Calculated properties

Experimentally, Rh (Fm-3m) has a band gap of 0 eV (a metal, no gap). r2SCAN+rVV10 predicts that Rh (space group Fm-3m) has a calculated bandgap of 0.00 eV.
HSE06 predicts that Ag2ZnSnTe4 (space group I-4) has a calculated bandgap of 0.85 eV.
Experiment gives SiC (P63mc) a band gap of 3.2 eV (2H). HSE06 gives 2H-silicon carbide a calculated bandgap of 3.17 eV.
r2SCAN+rVV10 predicts that chalcopyrite BeSnP2 has a calculated bandgap of 1.17 eV.
As measured, ZrNiSn (F-43m) has a band gap of 0.5 eV (half-Heusler, single crystal, angle-resolved photoemission spectroscopy). HSE06 predicts that half-Heusler zirconium nickel tin (space group F-43m) has a calculated bandgap of 0.58 eV.
r2SCAN+D4 gives SiAsS (space group P-1) a calculated bandgap of 1.49 eV.
HSE06 predicts that Cu2Al2Te3S (space group C2) has a calculated bandgap of 2.05 eV.
r²SCAN predicts that TcCo (space group P4/mmm) has a calculated bandgap of 0.00 eV.
In the lab, AgGaSe2 (I-42d) shows a band gap of 1.83 eV. an optimally tuned hybrid with spin-orbit coupling gives chalcopyrite silver gallium selenide (space group I-42d) a calculated bandgap of 1.67 eV.
HSE06 predicts that Ga4SiSb2Te (space group I-42m) has a calculated bandgap of 1.05 eV.
HSE06 gives Mg3Ga2S6 (space group R3) a calculated bandgap of 3.21 eV.
Experimentally, Zr5Ge3 (P63/mcm) has a band gap of 0 eV (metallic, no gap). r²SCAN predicts that Zr5Ge3 (space group P63/mcm) has a calculated bandgap of 0.00 eV.
optB86b-vdW gives TaMoTe4 (space group Pmn21) a calculated bandgap of 0.00 eV.
r²SCAN predicts that CuTlAs (space group P4/nmm) has a calculated bandgap of 0.00 eV.
HSE06 predicts that TlNbCl6 (space group C2/c) has a calculated bandgap of 3.17 eV.
HSE06 predicts that MgHg2CdS4 (space group I-42m) has a calculated bandgap of 1.73 eV.